DFT results

formula & space group & system & theory & calculated smallest direct gap [eV] & experiment \\
\hline
orthorhombic ZnBeSeTe & No. 25 & +0.5% [001] uniaxial strain & GLLB-SC & 2.417 & - \\
CsRbAgSb & P21/m & - & HSE & 1.704 & - \\
rhombohedral Al$_2$In$_2$P$_3$Sb & No. 160 & - & HSE & 1.177 & - \\
orthorhombic Ag$_2$O$_3$ (silver sesquioxide) & No. 43 & +3% uniaxial deformation along [001], cell otherwise fixed & DD-RSH-CAM+SOC & 2.502 & - \\
calcite calcium carbonate & No. 167 & - & MS0 & 5.979 & - \\
In2Al2AsP3 & P3m1 & - & LC-ωPBE & 6.519 & - \\
rhombohedral Lu$_4$Ba$_3$O$_9$ & No. 155 & - & HSE & 4.700 & Lu4Ba3O9 (R3): band gap = 5.64 eV (powder, diffuse reflectance) \\
monoclinic Li$_3$BrICl & No. 9 & (100) in-plane biaxial strain of +0.75% & evGW@r2SCAN & 7.596 & - \\
monoclinic GaInSc$_2$N$_4$ & No. 12 & - & GW (G0W0@r2SCAN) & 2.980 & - \\
Ac4Se3STe2 & Cm & +1% uniaxial strain along [010], other dimensions held & DD-RSH-CAM & 3.198 & - \\
hexagonal BaLiSb & No. 187 & - & HSE06@PBE & 1.221 & - \\
rhombohedral Al$_4$In$_4$NAs$_7$ & No. 160 & - & HISS & 0.340 & - \\